DFT results

PET-OMat-S+D3(BJ) (machine-learned potential) gives SrMg2H6 (P-31m, #162) a volume of 12.6 Å³ per atom.

DFT (r2SCAN) predicts that In2GaAl2N5 (R3m, #160) has a calculated band gap of 1.09 eV.

PET-MAD-S 1.6 (machine-learned potential) predicts that In2Ga3AlN6 (P3m1, #156) has a volume of 12.6 Å³ per atom.

hybrid DFT (HSE06) gives MgHfSiO5 (Cc) (at 12 GPa) a calculated smallest direct gap of 6.313 eV.

DFT-PBEsol predicts that MnFeB2 (Amm2) (+4.5% biaxial strain in the (001) plane, other dimensions held) has a density of states within about 0.2 eV of the Fermi level of 0.557 states/eV per atom, a mean Fermi velocity of 2.844 10⁵ m/s, a spin polarisation near the Fermi level of -36.98 %, a largest spin moment on one atom of 1.775 μB, an energy relative to the unstrained cell of 61.20 meV/atom and a mean in-plane stress, positive in tension of 24.98 GPa.

DFT-PBEsol predicts that Mg2Cd3Se2S3 (Cm, #8) has a hole mass (harmonic mean over directions) of 0.405 m_e, a shear modulus (Hill average) of 16.62 GPa, a Young's modulus (Hill average) of 45.32 GPa, a highest zone-centre vibration of the computed cell of 338.5 cm⁻¹, an energy of mixing from Mg2Cd3Se5 and Mg2Cd3S5 in the Cm structure of 2.949 meV/atom and a Poisson's ratio (Hill average) of 0.364.

TASK gives ZnInNO (Pmc21, #26) a calculated smallest direct gap of 0.819 eV.

SG4 predicts that Pb7C3 (Imm2, #44) has a volume of 25.3 Å³ per atom.

DFT (r2SCAN) gives CaRh2TlPb (I4mm) (at 5 GPa) (remark: without LO-TO splitting) a highest zone-center phonon frequency of 209 cm⁻¹.

DFT (LDA) gives Cu3AsTe2Se2 (C2, #5) (under uniaxial strain of +2% in the [001] direction) a density of states within about 0.2 eV of the Fermi level of 0.411 states/eV per atom.

r²SCANh gives SrZnOTe (P63mc, #186) (biaxially strained by -1.5% in the (10-10) plane) a calculated smallest direct gap of 3.072 eV.

MACE-MPA-0 (machine-learned potential) predicts that CeCuOS (P4/nmm) has a volume of 16.4 Å³ per atom. When it is measured, the volume is 16.06 Å³/atom (diffraction).

DFT (r2SCAN) predicts that Ca2Co4B4ON (Cmmm, #65) (under uniaxial strain of +1.2% in the [100] direction) has a lowest optical phonon at the zone centre (negative if imaginary) of 171.6 cm⁻¹.

DFT-PBEsol gives CaMgGe (P63/mmc, #194) (fixed CaZnGe cell) a mean distance to the nearest neighbour of 2.692 Å and a mean distance from the Mg site to its 3 nearest neighbours of 2.452 Å.

DFT-PBEsol gives CaAg2Ge2 (I4/mmm, #139) a volume of 19.8 Å³ per atom. Measurements on it find a volume of 20.49 Å³/atom (diffraction).

SevenNet-0 (machine-learned potential) gives InTi3Ag2 (P4/mmm, #123) a volume of 18.3 Å³ per atom.

DFT (r2SCAN) gives ZnTlAlSe3Te (P1, #1) a volume of 27.9 Å³ per atom.

DFT-PBEsol gives CrAl (Cmcm) a formation energy of 0.13 eV per atom.

DFT (r2SCAN) predicts that Ni4Ag (R-3m, #166) has a transverse speed of sound in a polycrystal of 2.763 km/s and an elastic Debye temperature of 402.8 K.

DFT-PBEsol gives Zr3Pb (P63/mmc, #194) a density of states within about 0.2 eV of the Fermi level of 0.852 states/eV per atom.

HSE12s+SOC gives Nb3Se (Pm-3n) a highest zone-centre vibration of the computed cell of 297.1 cm⁻¹, a Poisson's ratio (Hill average) of 0.290, a longitudinal speed of sound in a polycrystal of 5.775 km/s, a transverse speed of sound in a polycrystal of 3.138 km/s and an elastic Debye temperature of 408.8 K.

DFT-PBEsol gives Mg3Zn4S5Se2 (R3m, #160) an elastic constant C13 of 40.70 GPa, an elastic constant C33 of 118.8 GPa, an elastic constant C44 of 16.28 GPa, a Poisson's ratio (Hill average) of 0.342, a longitudinal speed of sound in a polycrystal of 5.101 km/s and a transverse speed of sound in a polycrystal of 2.500 km/s.

PET-OMat-S (machine-learned potential) predicts that full-Heusler TiCo2Ge (remark: without LO-TO splitting) has a highest zone-center phonon frequency of 252 cm⁻¹.

DFT (r2SCAN) predicts that CaMg2S3 (Immm, #71) has a static dielectric constant of 17.7.